Compound & Symmetry & System & lab value & Functional & Remark & Result \\
\hline
ScInN2 & P3m1 & -3.6% uniaxial strain along [0001] & - & SevenNet-l3i5 (machine-learned potential) & - & average volume per atom 14.8 Å³ per atom \\
Ge2SnS2Te & P3m1, #156 & - & - & r²SCAN & - & average volume per atom 24.9 Å³ per atom \\
layered LiCrO2 & R-3m & +1.6% uniaxial strain along [0001], other dimensions held & - & PBEsol & not the ground state & lowest zone-centre optic mode frequency (negative when imaginary) 210.5 cm⁻¹ \\
PtRuCaSi2 & I-4m2, #119 & - & - & r²SCAN+rVV10 & - & electronic density of states near the Fermi level (within about 0.2 eV) 0.288 states/eV per atom \\
Nb5C4N & R-3m, #166 & - & - & HSE06 & - & electronic density of states near the Fermi level (within about 0.2 eV) 0.351 states/eV per atom \\
Fe4V3TiTa4 & P2/m, #10 & - & - & LDA & - & electronic density of states near the Fermi level (within about 0.4 eV) 1.181 states/eV per atom \\
CdMnGe2As4 & I-4, #82 & - & - & EV93 & - & max. atomic spin moment m_s 4.143 Bohr magnetons \\
AgCuGeS3 & Cm, #8 & - & - & LDA & doubtful: it includes the strain energy of another functional's geometry & formation energy from the elements -0.36 eV per atom \\
CH7In3O & P-1, #2 & - & - & r²SCAN+D3(BJ) & - & conduction-band effective mass 0.71 m_e \\
AlMn4C2As & P-6m2, #187 & treated as non-magnetic & - & r²SCAN & - & electronic density of states near the Fermi level (within about 0.2 eV) 0.870 states/eV per atom; E − E_FM (FM-initialized reference) 561.9 meV per Mn atom \\
SnNi2Sr2Si3 & Cm, #8 & ε = +1.5% along [100], all other strain components zero & - & HSE06 & - & computed VBM–CBM gap 0.00 eV \\
RaMgAsH & P3m1 & - & - & r²SCAN & - & compression modulus 41 GPa \\
chalcopyrite MgSiN2 & - & - & - & PBEsol & - & lowest zone-centre optic mode frequency (negative when imaginary) 292.0 cm⁻¹; mean electronic dielectric constant ε_∞ 4.482; n_∞ (orientational average) 2.117; refractive index difference n_e − n_o 0.077 \\
In2AgNaSe4 & Ama2, #40 & - & - & PET-MAD-S 1.6 (machine-learned potential) & - & formation energy from the elements -0.69 eV per atom \\
C4H6I2N2Zn & Cmcm, #63 & at 0.5 gigapascals & C4H6I2N2Zn (Cmcm) at ambient pressure: volume = 17.37 Å³/atom (220 K, diffraction) & rVV10 & - & average volume per atom 16.1 Å³ per atom \\
C4H5N3O2 & P1 & at 4 GPa & - & BLYP+D3 & - & hole eff. mass (directional harmonic avg.) 1.407 m_e \\
InTe3 & Cmcm & - & - & PET-OMat-S (machine-learned potential) & doubtful: it includes the strain energy of another functional's geometry & formation energy from the elements -0.04 eV per atom \\
Co4WNb5 & P4/mmm, #123 & - & - & HISS & - & computed VBM–CBM gap 0.00 eV \\
ZnCuLaGe2 & I-4m2, #119 & - & - & BEEF-vdW & - & formation energy from the elements -0.48 eV per atom \\
Mg2Cu & P-3m1 & - & Mg2Cu (Fddd): band gap = 0 eV (metallic, no gap) & LDA & - & computed VBM–CBM gap 0.00 eV \\
SiO2 & P6322, #182 & -2.4% uniaxial deformation along [0001] & - & r²SCAN+D4 & - & hole eff. mass (directional harmonic avg.) 1.640 m_e; total energy per atom referenced to zero strain 6.737 meV per atom; uniaxial stress (+ tensile, − compressive) -5.552 GPa \\
CuPd4Mn & P-1, #2 & - & - & r²SCAN & - & computed VBM–CBM gap 0.00 eV \\
Fe6GaGe & P4/mmm & +3% biaxial strain in the (001) plane & - & rSCAN & - & magnetic moment 1.87 μ_B/atom \\
MoTiSi2C4 & P3m1, #156 & - & - & r²SCAN & - & electronic density of states near the Fermi level (within about 0.4 eV) 0.289 states/eV per atom \\
SnHf2S5Se & P3m1, #156 & - & - & rev-vdW-DF2 & - & formation energy from the elements -1.26 eV per atom \\
Au4Ag4Ge & I4/mmm & - & - & r²SCAN+SOC & - & formation energy from the elements 0.02 eV per atom \\
CaK2Cl4 & I4/mmm, #139 & using the K2CaBr4 cell parameters & - & MS-B86bl & - & computed minimum direct band gap 5.255 eV \\
HgBaKSb & P42/mmc, #131 & - & - & PBEsol & - & computed VBM–CBM gap 0.52 eV \\
Ti2ZnGa & P4/mmm & - & - & PET-OMat-S (machine-learned potential) & - & average volume per atom 15.6 Å³ per atom \\
Co6TiSi4 & P-6m2 & at 8 GPa & - & LDA & - & electronic density of states near the Fermi level (within about 0.4 eV) 0.718 states/eV per atom \\
WC & P4/nmm, #129 & +1.5% biaxial strain parallel to (100) & unstrained WC (P-6m2): volume = 10.38 Å³/atom (300 K, diffraction) & PET-OMAD-S (machine-learned potential) & - & average volume per atom 10.4 Å³ per atom \\
Rb2Tl2TeSe & C2/c, #15 & - & - & r²SCAN & doubtful: it includes the strain energy of another functional's geometry & formation energy from the elements -0.74 eV per atom \\